First-principles data

monoclinic CoNi7 (space group P21/m, no. 11) by r2SCAN -> shear modulus 86 GPa, Young's modulus 227 GPa
Lu2Mg3O6 (space group Cmc21) by r2SCAN -> density 7.08 g/cm³, energy above competing phases 110 meV/atom, cohesive energy 6.07 eV/atom
tetragonal Pb3O4 (space group P-421c, no. 114) by r2SCAN -> shear modulus 19 GPa, Young's modulus 48 GPa
triclinic Cu11Au7Si2 (space group P1, no. 1), (1 0 -1) facet by r2SCAN -> surface energy 1.22 J/m²
hexagonal BaThAs2 (space group P63/mmc, no. 194) by r2SCAN -> bulk modulus 60 GPa
tetragonal RaAg2GeS4 (space group I-42m, no. 121) by HSE06 -> volume 24.6 Å³ per atom
orthorhombic ZnAl2SeS3 (space group Pnma, no. 62) by r2SCAN+rVV10 -> shear modulus 24 GPa, Young's modulus 62 GPa
tetragonal K2CeY2Zr2O10 (space group I4/mmm, no. 139) by r2SCAN -> mean surface energy of the equilibrium shape 0.53 J/m², share of the equilibrium shape on its main form of face 59 %, flatness of the equilibrium shape 3.46, elongation of the equilibrium shape 1, sphericity of the equilibrium shape 0.71, formation energy of a 5 nm particle -3.315 eV per atom
tetragonal Ta49Ni11Si12 (space group P422, no. 89), neutral tantalum monovacancy (V_Ta) by r2SCAN -> change of the net moment by a vacancy 0.00 μB
Li6WN4 (space group P42/nmc) by r2SCAN -> theoretical band gap 3.55 eV
triclinic La5ThW2O13Cl5 (space group P-1, no. 2) by r2SCAN+rVV10 -> density 6.88 g/cm³, cohesive energy 6.68 eV/atom
orthorhombic CaCr2O4 (space group Pnma, no. 62) by r2SCAN+U -> bulk modulus 194 GPa; vs experimental value: bulk modulus 183 GPa (295 K, synchrotron X-ray diffraction to 16.2 GPa)